[PBE0] O18Se5Sr2V3 [Pnma, orthorhombic]: volume per atom = 14.8 Å^3/atom [measured: volume = 14.57 Å³/atom (293 K, diffraction)]
[OFR2] As2Zn3 [P42/nmc, tetragonal]: a-axis lattice constant = 8.268 angstrom, c-axis length = 11.646 angstrom [measured: a = 8.32, c = 11.76 Å (Zn3P2 type)]
[r2SCAN+D4] Ca2O7Si2Zn [P-421m, tetragonal]: a-axis lattice constant = 7.786 angstrom, c-axis length = 4.975 angstrom [measured: a = 7.823, c = 5.013 Å (hardystonite)]
[r2SCAN meta-GGA] β-BeI2: a-axis lattice constant = 12.711 angstrom, c-axis length = 21.226 angstrom [measured: a = 12.19, c = 21.325 Å (diffraction)]